Computed values

PET-OMAD-S (machine-learned potential) run on rhombohedral PbB2ZrO6 (R-3, no. 148) finished: atomic volume = 12.3 Å3/atom
r²SCAN run on WO3 (P21/c) (remark: doubtful) finished: cell parameter along the b axis = 5.209 Å, average nearest-neighbor distance = 1.802 Å, minimum nearest-neighbour distance for W = 1.769 Å
HSE06 run on monoclinic PbSnCdSe3 (P2_1/m, no. 11) finished: mean Cd-site bond distance (CN = 4) = 2.685 Å
r²SCAN run on ZnO (P3m1) finished: atomic volume = 11.9 Å3/atom [expt.: ZnO (P63mc): volume 11.90 Å³/atom (293 K, diffraction)]
r²SCAN run on orthorhombic In5GaSb6 (C222, no. 21), +1% biaxial strain in the (010) plane finished: calculated E_gap = 0.00 eV
r²SCAN+D3(BJ) run on monoclinic MnV2S6 (C2/m, no. 12) (remark: doubtful) finished: electronic density of states near the Fermi level (within about 0.2 eV) = 0.263 states/eV per atom, spin polarization near the Fermi level = -53.52 %, largest local spin magnetic moment μ_spin = 2.214 μ_B
DSH run on magnesium aluminum oxide spinel, +1.5% uniaxial strain along [111] finished: optical reflectivity at a wavelength of 589 nm = 5.110 %, n(589 nm) = 1.584, extinction coefficient at 589 nm = 0.000, n(193 nm) = 1.676, extinction coefficient at 193 nm = 0.000 [expt.: unstrained MgAl2O4 (cubic spinel, Fd-3m): refractive index 1.72 (ceramic)]
r²SCAN run on monoclinic BaTiS4 (C2/c, no. 15), -1% biaxial strain in the (100) plane finished: calculated minimum direct band gap = 1.788 eV
r²SCAN run on ZrGeO4 (P4/nbm), +1% biaxial strain in the (001) plane finished: strain energy = 2.854 meV per atom, mean in-plane normal stress in the tension-positive convention = 4.367 GPa
r²SCAN+D3(BJ) run on triclinic C12H12N2Te2 (P-1, no. 2) finished: atomic volume = 11.3 Å3/atom [expt.: volume 11.63 Å³/atom (93 K, diffraction)]
HSE06 run on InGaPSb (Pmmm) (remark: doubtful: it includes the strain energy of another functional's geometry) finished: E_f = 0.31 eV per atom
r²SCAN run on orthorhombic TiCo2CuAlGa (Pmm2, no. 25), Pmm2 order with 50% unlike pairs finished: atomic volume = 12.4 Å3/atom
r²SCAN-L run on Mg3MoN3 (Cmcm), +1.6% biaxial strain in the (001) plane, other dimensions held finished: electronic density of states near the Fermi level (within about 0.4 eV) = 0.126 states/eV per atom, strain energy = 5.771 meV per atom, mean in-plane normal stress in the tension-positive convention = 5.175 GPa
HSE06 run on tetragonal CsHBr2 (I4/mcm, no. 140), +0.75% shear strain between [110] and [001] finished: effective mass of electrons = 0.37 m_e
BLYP+SOC run on trigonal MnTiSb2 (P-3m1, no. 164), spins parallel finished: electronic density of states near the Fermi level (within about 0.4 eV) = 0.896 states/eV per atom, largest local spin magnetic moment μ_spin = 2.883 μ_B, maximum absolute site-resolved orbital moment m_orb = 0.039 μ_B
PBEsol run on monoclinic Cr4Mo3 (C2/m, no. 12), +2.25% biaxial strain in the (001) plane finished: optical reflectivity at a wavelength of 589 nm = 62.71 %, n(589 nm) = 3.700, n(193 nm) = 0.792